MgCl2 (magnesium chloride) (space group Pmma), nanosheet, 3L
functional: r2SCAN+D3(BJ)
energy of cleavage: 0.2 J m-2

CoP2 (cobalt diphosphide) (space group P21/c), (010) slab, 11.1-Å-thick slab
functional: r2SCAN+rVV10
valence band maximum below the vacuum level: 5.4 eV

magnesium cadmium zinc oxide (MgCd2Zn3O6) (space group R3)
functional: SevenNet-l3i5 (machine-learned potential)
average volume per atom: 14 Å³ per atom

In3AlN4 (space group P3m1), (11-20) surface, 3.4 Å film
functional: DFT (PBE)
calculated smallest valence-to-conduction band gap at the same k-point: 1.498 eV

zinc-blende InP (space group F-43m), (110) surface, 4.2 Å film
functional: DFT (PBEsol)
electron affinity χ: 3.7 eV
measured: electron affinity 4.4 eV ((110) face, derived from the photoelectric threshold)

BiSbTe3 (space group P2/m)
functional: HSE06 hybrid DFT
calculated bandgap energy: 0.3 eV

Bi2Te2S (space group R-3m), nanosheet, 3L
functional: PBE+D3(BJ)
electron affinity χ: 4.6 eV

manganese cobalt phosphide (MnCoP) (space group P-62m)
functional: DFT-LDA
density of states N(E) averaged over approximately E_F ± 0.4 eV: 0.784 states/eV per atom
spin polarization ratio near the Fermi energy: -21.83 %
largest on-site spin moment: 2.490 Bohr magnetons

WMo3Se3S3Te2 (space group Pm)
functional: optB88-vdW
formation energy per atom: -0.7 eV atom⁻¹

Sn2GeSeTe2 (space group P3m1)
functional: DFT (PBE)
K_0: 31 GPa

cadmium mercury zinc telluride (Cd3Hg2ZnTe6) (space group P3m1)
functional: DFT (PBE)
formation energy per atom: -0.3 eV atom⁻¹

Hf2TiN3 (space group P-3m1), (10-10) surface, 5.4 Å film
functional: DFT (PBEsol)
surface energy γ: 2.9 J m-2

yttrium aluminum nitride (YAl4N5) (space group R-3m), C substituting for N (CN) (site 1 of 3), 20% C doping
functional: rSCAN
calculated gap between the highest occupied and lowest unoccupied levels: 0.000 eV

sodium barium gallium phosphide (NaBaGa3P4) (space group P-43m)
functional: DFT-LDA
remark: doubtful: it includes the strain energy of another functional's geometry
formation energy per atom: -0.1 eV atom⁻¹

Hg6SeTe5 (space group Cm), (010) slab, 20.5-Å-thick slab
functional: DFT (PBEsol)
electron work function: 4.9 eV

ZrSnSe2Te2 (space group P2/m), nanosheet, 1L nanosheet
functional: PBE+D3(BJ)
electron work function: 5.4 eV

KO3Br (space group R3m), (11-20) slab, 17.8-Å-thick slab
functional: DFT (PBEsol)
valence band maximum below the vacuum level: 6.4 eV

β-lead fluoride, (111) slab, 13.8-Å-thick slab
functional: HSE06 hybrid DFT
electron affinity χ: 2.0 eV

TiSi (titanium monosilicide) (space group Cmmm), (100) slab, 7.3-Å-thick slab
functional: PET-OMAD-S (machine-learned potential)
surface energy γ: 1.6 J m-2

Ga2TeSe (space group P63mc), nanosheet, 3L
functional: rev-vdW-DF2
remark: doubtful
electron affinity χ: 5.1 eV

strontium titanium silicide (SrTiSi2) (space group Pmc21)
functional: DFT (PBEsol)
unit-cell parameter a: 3.668 Å
b lattice parameter: 6.670 Å
unit-cell edge length c: 7.120 Å

HfOs2 Laves phase, (10-10) slab, 4.5-Å-thick slab
functional: DFT (PBE)
electron work function: 4.0 eV

Y-Ga compound YGa2 (space group P6/mmm), (11-20) slab, 10.6-Å-thick slab
functional: SevenNet-0 (machine-learned potential)
surface energy γ: 1.1 J m-2

Ag2NiSn (space group P4/nmm), (100) surface, 4.2 Å film
functional: DFT (PBEsol)
surface energy γ: 1.1 J m-2

sodium copper fluoride (Na3Cu2F5) (space group I4/mmm)
functional: DFT (PBEsol)
unit-cell parameter a: 3.370 Å
unit-cell edge length c: 21.56 Å
density ρ: 3.949 g/cm3
average nearest-neighbor distance: 2.093 Å
shortest interatomic contact: 1.980 Å

TaW2HfSe8 (space group P-6m2), P substituting for Se (site 2 of 4), 12.5% P
functional: DFT-LDA
density of states N(E) averaged over approximately E_F ± 0.4 eV: 0.379 states/eV per atom

W2Mo2S5Se3 (space group Cm), sheet, 2 layers
functional: optB88-vdW
remark: doubtful
valence band maximum below the vacuum level: 4.8 eV

B2 CoFe, (110) slab, 6.0-Å-thick slab
functional: DFT (PBE)
total magnetic moment per atom: 2.3 μB per atom

Ti2GeSi3 (space group P2/c)
functional: PET-OMat-S (machine-learned potential)
average volume per atom: 15 Å³ per atom

Ge2SSe, nanosheet
functional: DFT (PBEsol)
valence band maximum below the vacuum level: 4.4 eV

willemite-II Si3N4 (space group I-43d), neutral N vacancy, 28-atom cell
functional: HSE06 hybrid DFT
calculated largest E_g near the Fermi energy: 2.474 eV
calculated gap between the highest occupied and lowest unoccupied levels: 0.000 eV
total magnetic moment per cell: 1 Bohr magnetons
largest on-site spin moment: 0.098 Bohr magnetons
measured: undoped Si3N4 (amorphous): band gap 5.0 eV (298 K)

tungsten molybdenum silicide (W2MoSi6) (space group Fmmm), (100) slab, 4.6-Å-thick slab
functional: r2SCAN meta-GGA
density of states N(E) averaged over approximately E_F ± 0.2 eV: 0.476 states/eV per atom